Mn2CuAs2O8 [P-1], (001) surface, 18.5 Å film; HSE12 (remark: doubtful: it includes the strain energy of another functional's geometry); surface energy per unit area 0.35 J m⁻²
BaScAuTe3 [P21/m]; PET-OMAD-S (machine-learned potential); Voigt–Reuss–Hill shear modulus 17.92 GPa; E_VRH 46.77 GPa; ν (Hill average) 0.305; longitudinal sound velocity v_l (polycrystalline) 3.001 km s⁻¹; v_t (polycrystal) 1.589 km s⁻¹; θ_D from the mean sound velocity 170.7 K
Ca2Pd6Sb3 [P-62m], (10-10) face, 6.6 Å thick; HSE; density of electronic states g(E) within roughly 0.2 eV on either side of the Fermi level 0.521 states/eV per atom
SrAg2Te2 [C2/c], (001) face, 13.5 Å thick; r²SCAN; ionization potential (IP) 4.74 eV
RbCl2F [Cm], (010) face, 9.2 Å thick; GAM; ionization potential (IP) 6.23 eV
K2TlPO4 [Imm2], (100) surface, 5.7 Å film; GGA-PBEsol; theoretical smallest direct gap 2.895 eV
Sr3SSe2 [Immm], (010) face, 9.2 Å thick; BLYP; electron affinity (EA) 1.77 eV
In6AlP3As4 [Cm], point defect Al_As^× (site 3 of 4), 42-atom simulation cell, with respect to the elemental phases; HSE (remark: doubtful: it includes the strain energy of another functional's geometry); E_f 0.77 eV
Ag8In2Sn [C2/m]; HSE; theoretical electronic band gap 0.00 eV
NbSi [P213], (001) face, 5.0 Å thick; r2SCAN+rVV10; surface energy per unit area 2.17 J m⁻²
PtNi5GeSi5 [Pm], point defect Pt_Ni^× (next to 1 Ge and 5 Si), 24-atom simulation cell, with respect to the elemental phases; r²SCAN; E_f -0.23 eV
Mg3ScZr2 [C2/m], point defect Va_Mg^× (next to 8 Mg, 2 Sc and 2 Zr), simulation box of 36 atoms; WC; density of electronic states g(E) within roughly 0.4 eV on either side of the Fermi level 0.968 states/eV per atom
PtTe [R-3m], point defect Re_Pt, 1 out of 14; LDA; density of electronic states g(E) within roughly 0.4 eV on either side of the Fermi level 0.487 states/eV per atom
Hf2Zr2N3 [R3m], point defect Va_Hf^× (3-fold site), simulation box of 28 atoms; GGA-PBEsol; density of electronic states g(E) within roughly 0.4 eV on either side of the Fermi level 0.419 states/eV per atom
In3GaP4 [Pm], point defect Hg_Ga, 1 out of 4; r2SCAN+rVV10; theoretical largest energy gap near the Fermi level 1.046 eV; theoretical E_LUMO − E_HOMO 0.000 eV; vs measured: In0.75Ga0.25P (P63mc): band gap 1.6 eV (nanostructure, 10 K, photoluminescence assigned to band-to-band emission)
MoMnFeAl [P4mm], Ti substituting for Mn, 1 in 8; HSE; density of electronic states g(E) within roughly 0.4 eV on either side of the Fermi level 0.243 states/eV per atom
BaIrRhB2 [I-4m2], point defect P_B, 1 out of 10; r²SCAN; substitution energy -1.19 eV
Ti3WRu4 [R-3m], (11-20) surface, 8.6 Å film; GGA-PBEsol (remark: doubtful); density of electronic states g(E) within roughly 0.2 eV on either side of the Fermi level 0.749 states/eV per atom
IrCo [R-3m], (0001) surface, 8.3 Å film; GGA-PBEsol; surface energy per unit area 2.21 J m⁻²
monoclinic disilver carbonate, point defect Co_C, 1 out of 6; GGA-PBEsol; substitution energy 3.25 eV
Mo4NiCuAl10 [Pmmm], point defect Va_Al^× (next to 8 Al and 4 Mo), 32-atom simulation cell, with respect to the elemental phases; GGA-PBEsol; E_f 2.49 eV
Na2BeGeCl6 [R3]; GGA-PBEsol; crystallographic density D_x 2.287 g/cm^3; mean nearest-neighbour (NN) spacing 2.276 Å; a 6.559 Å; lattice parameter c 19.89 Å; average bond length from Na to its 6 closest atoms 2.832 Å
CsNaPtAs2 [C2/c], neutral As vacancy, 30-atom cell, from the pure elements; r2SCAN+D3(BJ)-ATM (remark: doubtful: it includes the strain energy of another functional's geometry); E_f 1.99 eV
RbAg2Cl3 [Immm]; LDA; theoretical electronic band gap 1.23 eV